[DFT (PBEsol)] MoO6W in Pmm2, No. 25, -3% biaxial strain in the (001) plane: mean biaxial stress (tension positive) = -12.32 GPa
[GFN1-xTB (tight binding)] Mo4S4Se3Te in P3m1 (remark: doubtful: it relaxed to a cell whose proportions differ from the given one's by over 8%): lowest zone-center optical phonon frequency (negative if imaginary) = 15.11 1/cm
[WC] Sn3Te8Ti in R-3m, No. 166: N(E) within ~0.4 eV of E_F = 0.718 states/eV per atom
[DFT (PBEsol)] AlN2Sc in P3m1, No. 156: computed minimum direct energy gap = 3.217 eV
[TPSS] CuPt-ordered InGaSb2 in R3m, +2.4% biaxial strain in the (0001) plane, other dimensions held: computed band gap = 0.00 eV [lab value: unstrained Ga0.5In0.5Sb (alloy, F-43m): band gap 0.34 eV]
[DFT (PBE)] rock-salt NaBr in Fm-3m: m_e* = 0.33 mₑ
[AM05+SOC] TiW in Cmmm, No. 65: DOS(E_F) = 1.464 states/eV per atom, Fermi-surface average of v_F = 3.738 10⁵ m/s
[PET-OMat-S (machine-learned potential)] Ge5Si in P3m1, No. 156, at 1.5 GPa: lowest zone-center optical phonon frequency (negative if imaginary) = 54.36 1/cm
[Tersoff (force field)] GeSi in Pmma, No. 51, -0.5% biaxial strain in the (001) plane: strain energy per atom = 0.505 meV/atom, mean biaxial stress (tension positive) = -0.764 GPa
[SevenNet-0 (machine-learned potential)] KSrHfBiO6 in P42/mmc: bulk modulus B = 123 GPa
[DFT (PBE)] brunogeierite (Fe2GeO4), spins ferromagnetic: N(E) within ~0.4 eV of E_F = 0.457 states/eV per atom, spin polarisation in the vicinity of the Fermi level = -99.10 %, largest atomic spin magnetic moment = 3.525 Bohr magnetons [lab value: Fe2GeO4 (Fd-3m): ordered moment 3 μB (for Fe, give or take 0.1, in a non-coplanar order with six propagation vectors, by neutron diffraction, on a single crystal)]
[SCAN] GeSn in P-3m1, No. 164: ΔH_f = 0.05 eV atom⁻¹
[DFT (PBE)] C4Ge4Pb3Si5 in Pm, No. 6 (remark: doubtful: it includes the strain energy of another functional's geometry): ΔH_f = 0.48 eV atom⁻¹
[DFT (PBE)] Hf2O10Zr3 in I4/mmm, No. 139: m_e* = 0.87 mₑ
[DFT (PBE)] PbSnTe2 in R-3m, No. 166: average volume per atom = 34.2 Å³/atom
[DFT (PBE)] TiSiO4 in F-43m: total (electronic + ionic) dielectric constant = 5.0 [lab value: Ti0.5Si0.5O2 (alloy): static permittivity 23 (sol-gel film calcined at 600 C, 0.5 kHz to 13 MHz, approximate)]
[DFT (PBEsol)] CdHgSTe in P3m1, No. 156 (remark: without LO-TO splitting): ω_max(Γ) = 258 1/cm
[r2SCANh] GeN4Sn2 in P2_1/m, No. 11, +1.8% shear strain between [100] and [010]: computed band gap = 1.70 eV
[PBE+D3(BJ)] Mo4Se3Te5 in Pm, No. 6, +1% biaxial strain in the (001) plane: average volume per atom = 23.0 Å³/atom
[PBE+D3(BJ)] AlB5N6 in R32, +0.8% uniaxial strain along [11-20]: average volume per atom = 9.6 Å³/atom
[DFT (PBE)] Fe2S3 in R-3c, +0.8% biaxial strain in the (0001) plane: unit cell dimension a = 5.882 angstrom, c-axis lattice parameter = 13.90 angstrom, theoretical density = 4.972 g/cc, average nearest-neighbor distance = 2.261 angstrom, d_min(Fe–first shell) = 2.261 angstrom, first-shell Fe bond distance (max.) = 2.262 angstrom [lab value: unstrained Fe2S3 (cubic): density 4.246 g/cm³]
[PBE+D3(BJ)] 1T-SSeSn, +3.6% uniaxial strain along [11-20], other dimensions held: average nearest-neighbor distance = 2.633 angstrom, d_min(Se–first shell) = 2.695 angstrom, first-shell Se bond distance (max.) = 2.732 angstrom
[rev-vdW-DF2] Nb2S7SeW2 in P3m1, No. 156: N(E) within ~0.4 eV of E_F = 0.363 states/eV per atom
[DFT (PBEsol)] LuO14Sc5Ta2 in C2, No. 5, +1.2% biaxial strain in the (001) plane: m_e* = 1.67 mₑ
[PET-OMat-S (machine-learned potential)] rock-salt indium nitride, on the lattice of HfN: modulus of rigidity (Hill average) = 117.4 GPa, Young's modulus (Voigt–Reuss–Hill average) = 305.1 GPa, elastic stiffness c11 = 417.0 GPa, elastic stiffness c12 = 171.5 GPa, elastic stiffness c44 = 114.0 GPa, ν_VRH = 0.299
[DFT-LDA] rock-salt germanium carbide: bulk modulus B = 200 GPa
[WC] SiSn2 in Imma, No. 74, +1% uniaxial strain along [010]: N(E) within ~0.2 eV of E_F = 0.100 states/eV per atom
[PET-OMAD-S (machine-learned potential)] As6Ta5 in P6_3/mcm, No. 193: ΔH_f = -0.25 eV atom⁻¹
[SCAN] TiO in P-6m2 (remark: doubtful: it includes the strain energy of another functional's geometry): energy relative to the C2/m phase = 19.79 meV/atom
[DFT (PBEsol)] CaCd2P2 in P-3m1: lowest zone-center optical phonon frequency (negative if imaginary) = 76.11 1/cm
[PBE+D3(BJ)] Au2Ba in P6/mmm, No. 191 (remark: doubtful): N(E) within ~0.2 eV of E_F = 0.299 states/eV per atom
[DFT (PBEsol)] Hg2SSe in P-4m2, +1% uniaxial strain along [001], other dimensions held: lowest zone-center optical phonon frequency (negative if imaginary) = 20.22 1/cm